Computed values

tetragonal BaMn2Sb2 (I4/mmm) / HSE06+D3 (remark: D3 may have made this false) / length of lattice vector a: 4.356 Å / lattice parameter c: 14.039 Å [measured: a = 4.418, c = 14.4 Å (powder, Guinier X-ray diffraction)]
hexagonal Yb2Ni12P7 (P-6) / RPBE / length of lattice vector a: 9.137 Å / lattice parameter c: 3.694 Å [measured: a = 9.051, c = 3.658 Å (diffraction)]
monoclinic RbBa2P5O15 (Pc) / AM05 / length of lattice vector a: 8.773 Å / unit-cell parameter b: 7.403 Å / lattice parameter c: 14.056 Å / angle between the a and c axes: 128.63 °
tetragonal CeRu2Si2 (I4/mmm) / BEEF-vdW / length of lattice vector a: 4.211 Å / lattice parameter c: 9.712 Å [measured: a = 4.19, c = 9.78 Å]
orthorhombic AgNbO3 (Pbcm) / vdW-DF2 / length of lattice vector a: 5.753 Å / unit-cell parameter b: 5.819 Å / lattice parameter c: 15.937 Å [measured: a = 5.546, b = 5.603, c = 15.636 Å (292 K, diffraction, on the paper's own axes)]
B33 ZrPd / HSE06 / length of lattice vector a: 3.312 Å / unit-cell parameter b: 10.387 Å / lattice parameter c: 4.390 Å
orthorhombic BiO(IO3) (Pca21) / r2SCAN / length of lattice vector a: 5.661 Å / unit-cell parameter b: 11.112 Å / lattice parameter c: 5.739 Å [measured: a = 5.658, b = 11.039, c = 5.748 Å (296 K, diffraction, on the paper's own axes)]
tetragonal HfAg (P4/nmm) / B3LYP / length of lattice vector a: 3.462 Å / lattice parameter c: 6.772 Å